Simulation summary

MgCl2, sheet, +1% biaxial strain in its plane
functional: HSE06
conduction band minimum below the vacuum level: 1.8 eV

RuGe$_{4}$ [P3$_{1}$21, No. 152]
functional: BEEF-vdW
volume: 18 A^3/atom

La2Mo2C3 [C2/m], -1.5% biaxial strain in the (100) plane
functional: TM
remark: doubtful: the average over energy may be far from the value at the Fermi level itself, and can even change the other way
electronic density of states near the Fermi level (within about 0.2 eV): 0.421 states/eV per atom

europium(II) iodide [Pnma, No. 62]
functional: HSE06
volume: 43 A^3/atom
observed: volume = 41.82 Å³/atom (293 K, diffraction)

Ti$_{5}$Cu$_{6}$Al [Immm, No. 71]
functional: HSE06
net spin moment: 0.4 Bohr magnetons per atom

V2TiZr2N5 [R3m], +1.5% uniaxial strain along [0001]
functional: vdW-DF-cx
electronic density of states near the Fermi level (within about 0.2 eV): 0.510 states/eV per atom

Pt$_{3}$Ni$_{5}$ [I$\bar{4}$m2, No. 119]
functional: GGA-PBEsol
net spin moment: 0.6 Bohr magnetons per atom

Zr$_{2}$WTi$_{2}$C$_{5}$ [R$\bar{3}$m, No. 166], R-3m order with 0% unlike pairs
functional: HSE06
computed E$_{g}$: 0.0 eV